Calculated properties

At the DFT (PBEsol) level, ordered In₀.₂Al₀.₈P(11-20) surface (R3m) (5.9 Å thin film) shows a VBM depth below vacuum of 5.6 eV.
At the TPSS level, a (010) slab of zirconia (ZrO₂) (≈8 Å thick, Zr → Sn substitution at the outermost Zr sites) shows a VBM depth below vacuum of 5.9 eV.
At the DFT (PBE) level, a (001)-oriented surface of magnesium oxide (MgO) (Fm-3m) (4.3 Å thin film) shows a VBM depth below vacuum of 5.3 eV. When MgO (Fm-3m) is measured, the ionisation energy is 9.1 eV (UPS).
According to r2SCAN meta-GGA, a (001)-oriented surface of titanium dioxide (TiO₂) (Pnma) (18.0 Å thin film) has a VBM depth below vacuum of 6.9 eV. In experiments on TiO2 (P42/mnm), the ionisation energy is 7.36 eV (single crystal, (001) face, photoelectron spectroscopy).
At the PW91 level, ordered Mg₀.₅Zn₀.₅Te(11-20) surface (R3m) (4.4 Å thin film) shows a VBM depth below vacuum of 5.7 eV.
At the HSE06@PBE level, AlGa₂Sb₃(100) surface (Imm2) (8.8 Å thin film) shows a VBM depth below vacuum of 4.9 eV.
At the HSE06@PBE level, Hf₂OS₃(001) surface (P2₁) (13.1 Å thin film) shows a VBM depth below vacuum of 5.9 eV.
According to r2SCAN+rVV10, a (010)-oriented surface of disilicon dinitride oxide (Si₂N₂O) (Cmc2₁) (11.0 Å thin film) has a VBM depth below vacuum of 6.8 eV.
According to r2SCAN+rVV10, a 2D slab of α-germanium selenide (Pnma) (1L) has a VBM depth below vacuum of 4.6 eV. When GeSe (orthorhombic (GeS-type, Pnma)) is measured, the ionisation energy is 5.47 eV (photoemission).
According to HSE06@PBE, theta-alumina(100) surface (C2/m) (11.5 Å thin film) has a VBM depth below vacuum of 8.3 eV.
According to DFT (PBE), a 2D slab of Pt₂S₄Se₂Zr has a VBM depth below vacuum of 5.9 eV.
According to RPBE, antifluorite lithium selenide(110) surface (8.5 Å thin film) has a VBM depth below vacuum of 5.0 eV.
At the PBE+D3(BJ) level, the (11-20) surface of GaAl4P5 (R3m) (5.8 Å film) shows a VBM depth below vacuum of 5.6 eV.
At the PBE+D3(BJ) level, hexagonal cadmium telluride(11-20) surface (4.7 Å thin film) shows a VBM depth below vacuum of 5.5 eV. In experiments on CdTe (F-43m), the ionisation energy is 5.8 eV.
According to LAK, a 2D slab of Al₃BN₄ has a VBM depth below vacuum of 5.6 eV.
At the HSE06@PBE level, ordered Ga₀.₅Al₀.₅N(100) surface (Pmn2₁) (7.9 Å thin film) shows a VBM depth below vacuum of 6.6 eV.
At the DFT-LDA level, the (11-20) surface of BaCO3 (R3m) (8.1 Å film) shows a VBM depth below vacuum of 5.4 eV.
According to DFT (PBEsol), the (110) surface of AgGaO2 (I-42d) (3.6 Å film) has a VBM depth below vacuum of 6.3 eV.
According to PBE+D3(BJ), the (10-10) surface of wurtzite CdSe (P63mc) (11.2 Å film) has a VBM depth below vacuum of 5.7 eV. Measurements on CdSe (P63mc) find an ionisation energy of 6.62 eV (photoemission).
According to DFT (PBE), a 2D slab of ordered GeS₀.₅Se₀.₅ has a VBM depth below vacuum of 4.7 eV.
At the vdW-DF-C09 level, a 2D slab of Bi₄S₅Sb₂Te₄ shows a VBM depth below vacuum of 5.5 eV.
According to DFT-LDA, Pb₄Se₅Sn(11-20) surface (R-3m) (8.7 Å thin film) has a VBM depth below vacuum of 4.9 eV.
According to DFT (PBE), a (010) slab of InN₆Sc₂Y₃ (film thickness ca. 7 Å, Miller indices {110} in the underlying tetragonal lattice, Al substitution at the outermost Y positions) has a VBM depth below vacuum of 4.7 eV.
According to SCAN, a 2D slab of S₅SeW₃ (remark: doubtful) has a VBM depth below vacuum of 5.9 eV.